Computed values

ReLiNaF6 [P-31c] | r2SCAN shifted to the HSE06 gap | refractive index extrapolated to infinite wavelength 1.50 | ion-clamped dielectric constant 2.24 | index of refraction at 589 nm 1.51 | optical birefringence (λ → ∞) 0.027 | 589 nm birefringence 0.028 | ν_d 70
gamma-SnF2 [P4_12_12] | r2SCAN shifted to the HSE06 gap | refractive index extrapolated to infinite wavelength 1.80 | ion-clamped dielectric constant 3.26 | index of refraction at 589 nm 1.86 | optical birefringence (λ → ∞) 0.028 | 589 nm birefringence 0.035 | ν_d 21
SrIBr2 [C2/m] | r2SCAN+rVV10 shifted to the HSE06 gap | refractive index extrapolated to infinite wavelength 1.86 | ion-clamped dielectric constant 3.45 | index of refraction at 589 nm 1.94 | optical birefringence (λ → ∞) 0.453 | 589 nm birefringence 0.597 | direct absorption onset at α = 1 μm⁻¹ 3.16 eV
Cs3CuF6 [C2/m] | r2SCAN shifted to the HSE06 gap | refractive index extrapolated to infinite wavelength 1.57 | ion-clamped dielectric constant 2.47 | index of refraction at 589 nm 1.60 | optical birefringence (λ → ∞) 0.002 | 589 nm birefringence 0.002 | ν_d 31
PbK2As2O7 [R32] | r2SCAN shifted to the HSE06 gap | refractive index extrapolated to infinite wavelength 1.73 | ion-clamped dielectric constant 3.01 | index of refraction at 589 nm 1.77 | optical birefringence (λ → ∞) 0.021 | 589 nm birefringence 0.019 | ν_d 31
AgAuC4S4O12F12 [C2/c] | r2SCAN+rVV10 shifted to the HSE06 gap | refractive index extrapolated to infinite wavelength 1.67 | ion-clamped dielectric constant 2.78 | index of refraction at 589 nm 1.65 | optical birefringence (λ → ∞) 0.138 | 589 nm birefringence 0.142 | direct absorption onset at α = 1 μm⁻¹ 2.04 eV
YbCsI3 [Pnma] | r2SCAN+rVV10 shifted to the HSE06 gap | refractive index extrapolated to infinite wavelength 1.83 | ion-clamped dielectric constant 3.36 | index of refraction at 589 nm 1.88 | optical birefringence (λ → ∞) 0.007 | 589 nm birefringence 0.009 | ν_d 23
Tl2U3SbO12 [C2/m] | r2SCAN+U shifted to the HSE06 gap | refractive index extrapolated to infinite wavelength 2.00 | ion-clamped dielectric constant 4.01 | index of refraction at 589 nm 2.06 | optical birefringence (λ → ∞) 0.023 | 589 nm birefringence 0.026 | ν_d 23
InFeAc2O6 [C2/m] | r2SCAN+U shifted to the HSE06 gap | refractive index extrapolated to infinite wavelength 2.10 | ion-clamped dielectric constant 4.42 | index of refraction at 589 nm 2.16 | optical birefringence (λ → ∞) 0.031 | 589 nm birefringence 0.033 | ν_d 28
MgCa3O4 [Cmmm] | r2SCAN shifted to the HSE06 gap | refractive index extrapolated to infinite wavelength 1.81 | ion-clamped dielectric constant 3.26 | index of refraction at 589 nm 1.83 | optical birefringence (λ → ∞) 0.002 | 589 nm birefringence 0.002 | ν_d 46
Ag3PO4 [R3c] | r2SCAN shifted to the HSE06 gap | refractive index extrapolated to infinite wavelength 1.97 | ion-clamped dielectric constant 3.89 | index of refraction at 589 nm 2.04 | optical birefringence (λ → ∞) 0.005 | 589 nm birefringence 0.007 | direct absorption onset at α = 1 μm⁻¹ 2.58 eV; vs experimental value: Ag3PO4 (P-43n): refractive index = 1.975 (powder, at 589 nm, grain immersion in index oils)
CsCrAs2O8 [C2/m] | r2SCAN+U shifted to the HSE06 gap | refractive index extrapolated to infinite wavelength 2.37 | ion-clamped dielectric constant 5.60 | index of refraction at 589 nm 2.06 | optical birefringence (λ → ∞) 0.250 | 589 nm birefringence 1.186 | direct absorption onset at α = 1 μm⁻¹ 1.33 eV
rock salt CdO | r2SCAN shifted to the HSE06 gap | refractive index extrapolated to infinite wavelength 2.28 | ion-clamped dielectric constant 5.19 | index of refraction at 589 nm 2.50 | direct absorption onset at α = 1 μm⁻¹ 2.27 eV | calculated E_onset − E_g 1.37 eV | direct absorption onset at α = 10 μm⁻¹ 2.83 eV; vs experimental value: refractive index = 2.49 (at 671 nm, lithium light), electronic permittivity = 5.4
TlKI2 [R-3m] | r2SCAN shifted to the HSE06 gap + spin-orbit coupling | refractive index extrapolated to infinite wavelength 2.04 | ion-clamped dielectric constant 4.17 | index of refraction at 589 nm 2.15 | optical birefringence (λ → ∞) 0.001 | 589 nm birefringence 0.006 | ν_d 13
MgEu2H6 [P-3m1] | r2SCAN shifted to the HSE06 gap | refractive index extrapolated to infinite wavelength 2.39 | ion-clamped dielectric constant 5.73 | index of refraction at 589 nm 2.89 | optical birefringence (λ → ∞) 0.119 | 589 nm birefringence 0.484 | direct absorption onset at α = 1 μm⁻¹ 2.16 eV
Ca2Mn3O8 [C2/m] | r2SCAN+U shifted to the HSE06 gap | refractive index extrapolated to infinite wavelength 2.20 | ion-clamped dielectric constant 4.83 | index of refraction at 589 nm 2.29 | optical birefringence (λ → ∞) 0.169 | 589 nm birefringence 0.199 | ν_d 17
MgTeCl6 [C2/m] | r2SCAN+rVV10 shifted to the HSE06 gap | refractive index extrapolated to infinite wavelength 2.14 | ion-clamped dielectric constant 4.59 | index of refraction at 589 nm 2.27 | optical birefringence (λ → ∞) 0.094 | 589 nm birefringence 0.103 | ν_d 11
Nb2Bi2PbO9 [I4/mmm] | r2SCAN shifted to the HSE06 gap | refractive index extrapolated to infinite wavelength 2.43 | ion-clamped dielectric constant 5.91 | index of refraction at 589 nm 2.53 | optical birefringence (λ → ∞) 0.071 | 589 nm birefringence 0.081 | direct absorption onset at α = 1 μm⁻¹ 4.02 eV
C10H8N6O4Tl2 [P2_1/c] | r2SCAN+rVV10 shifted to the HSE06 gap | refractive index extrapolated to infinite wavelength 1.87 | ion-clamped dielectric constant 3.49 | index of refraction at 589 nm 1.93 | optical birefringence (λ → ∞) 0.294 | 589 nm birefringence 0.334 | ν_d 18
Co3GdO6 [C2/m] | r2SCAN+U shifted to the HSE06 gap | refractive index extrapolated to infinite wavelength 2.23 | ion-clamped dielectric constant 4.97 | index of refraction at 589 nm 2.31 | optical birefringence (λ → ∞) 0.101 | 589 nm birefringence 0.119 | ν_d 20
KUO5C [P6_3/mmc] | r2SCAN+U shifted to the HSE06 gap | refractive index extrapolated to infinite wavelength 1.71 | ion-clamped dielectric constant 2.93 | index of refraction at 589 nm 1.73 | optical birefringence (λ → ∞) 0.118 | 589 nm birefringence 0.122 | ν_d 60
ZnSiAsP [I2_12_12_1] | r2SCAN shifted to the HSE06 gap | refractive index extrapolated to infinite wavelength 3.11 | ion-clamped dielectric constant 9.67 | index of refraction at 589 nm 3.47 | optical birefringence (λ → ∞) 0.024 | 589 nm birefringence 0.056 | direct absorption onset at α = 1 μm⁻¹ 2.74 eV
WCa2K2O6 [C2/m] | r2SCAN shifted to the HSE06 gap | refractive index extrapolated to infinite wavelength 1.83 | ion-clamped dielectric constant 3.36 | index of refraction at 589 nm 1.87 | optical birefringence (λ → ∞) 0.068 | 589 nm birefringence 0.073 | ν_d 29
AcLiPH [P4/nmm] | r2SCAN shifted to the HSE06 gap | refractive index extrapolated to infinite wavelength 2.95 | ion-clamped dielectric constant 8.69 | index of refraction at 589 nm 3.51 | optical birefringence (λ → ∞) 0.041 | 589 nm birefringence 0.338 | direct absorption onset at α = 1 μm⁻¹ 1.34 eV